Simulation summary

1. trirutile nickel tantalate: HSE06 hybrid DFT local spin moment on Ni 1.73 μ_B [measured: ordered moment = 1.6 μB (for Ni, 1.5 K, neutron powder diffraction)]
2. InTiNi$_{2}$ (Fm-3m): r²SCAN0 local spin moment on Ni 0.28 μ_B, local spin moment on Ti 0.39 μ_B